First-principles data

HSE06 predicts that Hf₂TiZr₆Ag₃ [Cmmm, No. 65] ((001) in-plane biaxial strain of -1.5%) has a volume of 21 Å³/atom.
PET-MAD-S 1.6 (machine-learned potential) gives Al₂BiSe [R-3m, No. 166] a volume of 23 Å³/atom.
PET-MAD-S 1.6 (machine-learned potential) gives BaPd₂Sn [C2/m, No. 12] a volume of 26 Å³/atom.
LDA predicts that VH [Cccm, No. 66] has a volume of 8 Å³/atom.
Experimentally, ScVO4 (I41/amd) has a volume of 11.72 Å³/atom (diffraction). r2SCAN+D3(BJ) predicts that ScVO₄ [C2/m, No. 12] has a volume of 13 Å³/atom.
PBEsol predicts that SrCuTeF [P4/nmm, No. 129] (uniaxially strained by -1.2% along [100]) has a volume of 20 Å³/atom.
r²SCAN gives Y3IrZn2Al3 [P-62m] a volume of 20 Å³/atom.
r2SCAN+rVV10 predicts that Ge2HfO4 [P42/mbc] has a volume of 15 Å³/atom.